First-principles data

MgCd3SeTe3 [P3m1] / SCAN / energy of formation -0.65 eV/atom
USb [Pm-3m] / GGA-PBEsol / net moment 1.39 μB/atom
Fe2PtPd3Ir2 [Pmmm] / GGA-PBEsol / net moment 1.00 μB/atom
Al3NiRu [P3m1] / PET-OMat-S (machine-learned potential) / shear modulus (Hill average) 66.12 GPa / Young's modulus (Hill average) 170.8 GPa / elastic constant C11 216.9 GPa / elastic constant C12 95.03 GPa / elastic constant C13 84.33 GPa / elastic constant C33 272.5 GPa
Fe3C [R-3c], ↑↑↓ spin order / AM05 / net moment 0.33 μB/atom; vs experiment: Fe3C (cementite, Pnma): saturation moment per atom 1.2 μB (291 K, average per Fe atom at 18 C)
LaNa3Se3 [R-3] / r²SCAN / hole mass (harmonic mean over directions) 0.957 m_e / median energy of the optical transitions 5.732 eV
PbSi7C3Ge5 [R3m] / r²SCAN / volume 18.1 Å³/atom
CaMnAl6 [P4/mmm] / DFT-LDA / bulk modulus 76 GPa
Fe4SiGe3 [Cm], no spin / rMS-RPBEl / density of states within about 0.4 eV of the Fermi level 1.088 states/eV per atom
Fe3InSn2 [P6/mmm], pressurized to 16 GPa / GGA-PBEsol / volume 15.6 Å³/atom
MgSc2Ir [P4/mmm], -0.5% biaxial strain in the (110) plane / r²SCAN / volume 20.4 Å³/atom
C4H5N3O5 [P-1], -2.4% biaxial strain in the (001) plane / HSE06+D3(BJ) / theoretical band gap 3.83 eV
Ag2AuSb4 [C2/m] / GGA-PBEsol / volume 24.2 Å³/atom
Ti2CoNiSi2 [R3m], +3% (0001) biaxial strain, out-of-plane dimension fixed / r²SCAN / mean distance to the nearest neighbour 2.387 Å / shortest distance from Ni to its first shell of neighbours 2.389 Å / longest distance from Ni to its first shell of neighbours 2.442 Å
Y4Si2SeS [R3m] / SevenNet-0 (machine-learned potential) / bulk modulus 60 GPa
BaSc2FeO6 [R-3] / WC / density of states within about 0.2 eV of the Fermi level 0.539 states/eV per atom / spin polarisation near the Fermi level -100 % / largest spin moment on one atom 1.620 μB
Mg3Y4Co2 [P2/m], +1.5% uniaxial strain along [100] / r²SCAN / theoretical band gap 0.00 eV
Fe3Co4Pt3 [P3m1] / MACE-MPA-0 (machine-learned potential) / volume 13.1 Å³/atom
CsMg3ZnPAs2 [Pmm2] / MACE-MPA-0+D3(BJ) (machine-learned potential) / bulk modulus 29 GPa
Nb6MnIn [Pm-3] / HSE / theoretical band gap 0.00 eV
AgGaSe2 [P-4m2] / r²SCAN0 / theoretical smallest direct gap 1.833 eV; vs experiment: AgGaSe2 (I-42d): band gap 1.79 eV (single crystal, 80 K, optical absorption edge)
CoIn2Ni2 [I4mm] / PBEsol+DMFT / largest lasting moment of a d shell in the paramagnet 0.941 μB / largest instantaneous moment of a d shell 1.602 μB / mass enhancement of the quasiparticles 2.371
Mg2Pd5Ag3Au2 [Cm], pressurized to 5 GPa / r²SCAN / volume 15.6 Å³/atom
Ti3As [Pm-3n] / PBEsol+DMFT / largest lasting moment of a d shell in the paramagnet 0.272 μB / largest instantaneous moment of a d shell 1.675 μB / mass enhancement of the quasiparticles 1.250
Ti3AlN [Pm-3m], +1.2% axial strain in the [001] direction / BLYP / volume 14.5 Å³/atom
Na2PdI6 [R-3] / vdW-DF-cx / volume 34.2 Å³/atom
PdZrF6 [R-3] / r²SCAN / density of states within about 0.2 eV of the Fermi level 1.060 states/eV per atom
CoNiCu4Al4 [Cm], pressurized to 4.5 GPa / GGA-PBEsol / volume 12.5 Å³/atom
PtNi8 [I4/mmm] / EAM (force field) / volume 11.1 Å³/atom
PdTe [Fm-3m], biaxial ε∥ = +1.5%, (001) plane / GGA-PBEsol / theoretical band gap 0.00 eV; vs experiment: unstrained PdTe (P63/mmc): band gap 0 eV (a metal, no gap)
In3Al2P4Sb [R3m] / HSE / theoretical smallest direct gap 1.074 eV
In5GaP3Sb3 [P3m1] / r²SCAN / elastic constant C44 24.47 GPa / Poisson's ratio (Hill average) 0.283 / Vickers hardness (empirical estimate) 4.207 GPa / longitudinal speed of sound in a polycrystal 4.201 km/s / transverse speed of sound in a polycrystal 2.312 km/s / elastic Debye temperature 249.0 K